Simulation summary

[PW91] PbSi3CGe3 (space group Pmm2): density of states within about 0.2 eV of the Fermi level = 0.020 states/eV per atom
[rSCAN] Si3C2Ge (space group P3m1): density of states within about 0.2 eV of the Fermi level = 0.158 states/eV per atom
[PW91] SnCuO2 (space group P4mm), +4.5% axial strain in the [001] direction: density of states within about 0.2 eV of the Fermi level = 0.400 states/eV per atom, mean Fermi velocity = 3.438 10⁵ m/s
[WC+SOC] CsCl-type AlRu, (111) in-plane biaxial strain of -0.75%: density of states within about 0.2 eV of the Fermi level = 0.759 states/eV per atom, mean Fermi velocity = 5.658 10⁵ m/s
[r²SCAN] Si3C2Sn (space group P3m1), +1.2% biaxial strain in the (0001) plane: density of states within about 0.2 eV of the Fermi level = 0.029 states/eV per atom, energy relative to the unstrained cell = 3.465 meV/atom, mean in-plane stress, positive in tension = 2.947 GPa
[GGA-PBE] NiCo2Fe (space group Cmmm), (001) in-plane biaxial strain of -1%: density of states within about 0.2 eV of the Fermi level = 0.958 states/eV per atom, mean Fermi velocity = 2.827 10⁵ m/s, spin polarisation near the Fermi level = -68.32 %, largest spin moment on one atom = 2.553 μB, energy relative to the unstrained cell = 2.882 meV/atom, mean in-plane stress, positive in tension = -3.662 GPa
[rVV10] Mn3BN3 (space group P4/mmm), keeping the Zn3BN3 lattice: density of states within about 0.2 eV of the Fermi level = 0.515 states/eV per atom, spin polarisation near the Fermi level = 37.09 %, largest spin moment on one atom = 3.492 μB
[GGA-PBEsol] Mo (space group Im-3m), -1.2% uniaxial strain along [111]: density of states within about 0.2 eV of the Fermi level = 0.614 states/eV per atom, mean Fermi velocity = 8.024 10⁵ m/s, energy relative to the unstrained cell = 2.422 meV/atom, uniaxial stress, positive in tension = -3.900 GPa
[vdW-DF-C09] Hf3C2 (space group P63/mmc): density of states within about 0.2 eV of the Fermi level = 0.255 states/eV per atom
[DFT-LDA] TiVO4 (space group I-4m2), -3.6% uniaxial strain along [001] (remark: doubtful: the average over energy may be far from the value at the Fermi level itself, and can even change the other way): density of states within about 0.2 eV of the Fermi level = 0.526 states/eV per atom, spin polarisation near the Fermi level = 88.44 %
[GGA-PBE] NiMnPtCo (space group P4mm): density of states within about 0.2 eV of the Fermi level = 1.459 states/eV per atom, mean Fermi velocity = 1.944 10⁵ m/s, spin polarisation near the Fermi level = -3.55 %, largest spin moment on one atom = 2.889 μB, Drude plasma energy (mean over directions) = 4.574 eV, Drude plasma energy (in the basal plane) = 4.663 eV
[GGA-PBE] ordered YCI0.5Br0.5, nanosheet, uniaxial strain εxx = +1%, x ∥ shortest lattice vector: density of states within about 0.2 eV of the Fermi level = 0.306 states/eV per atom, energy relative to the unstrained cell = 0.429 meV/atom, uniaxial stress, positive in tension = 0.968 N/m
[GGA-PBEsol] SbB2P3 (space group P3m1): density of states within about 0.2 eV of the Fermi level = 0.174 states/eV per atom
[r²SCAN] HfB (space group Fm-3m), keeping the HfC lattice: density of states within about 0.2 eV of the Fermi level = 0.460 states/eV per atom, mean Fermi velocity = 7.802 10⁵ m/s
[GGA-PBEsol] Pb2Rh3Se2 (space group R-3m): density of states within about 0.2 eV of the Fermi level = 0.467 states/eV per atom, melting point = 1055 K; vs measured: melting point 1121 K (powder, DTA peak in sealed silica ampoule)
[r²SCAN] Si4Ge3C (space group P-43m) (remark: doubtful): density of states within about 0.2 eV of the Fermi level = 0.034 states/eV per atom
[GGA-PBEsol] Al2Cu3 (space group C2/m), (001) in-plane biaxial strain of +1.5%: density of states within about 0.2 eV of the Fermi level = 0.199 states/eV per atom
[GGA-PBEsol] PtAu (space group Pm): density of states within about 0.2 eV of the Fermi level = 0.821 states/eV per atom
[GGA-PBEsol] VGe2Sb (space group R3m): density of states within about 0.2 eV of the Fermi level = 0.748 states/eV per atom, mean Fermi velocity = 2.485 10⁵ m/s
[GGA-PBE] Ir4SiGe (space group P-6m2): density of states within about 0.2 eV of the Fermi level = 0.487 states/eV per atom
[GGA-PBEsol] NiPt2Fe (space group Pmmm), -2.4% axial strain in the [001] direction: density of states within about 0.2 eV of the Fermi level = 1.093 states/eV per atom, mean Fermi velocity = 3.140 10⁵ m/s, spin polarisation near the Fermi level = -26.90 %, largest spin moment on one atom = 2.897 μB, energy relative to the unstrained cell = 8.066 meV/atom, uniaxial stress, positive in tension = -8.498 GPa
[GGA-PBEsol] Nb4CN3 (space group Imm2): density of states within about 0.2 eV of the Fermi level = 0.383 states/eV per atom
[PBE+D3(BJ)] VTaS5 (space group Pmm2): density of states within about 0.2 eV of the Fermi level = 0.268 states/eV per atom
[DFT-LDA] PbSiCSn (space group R3m): density of states within about 0.2 eV of the Fermi level = 0.330 states/eV per atom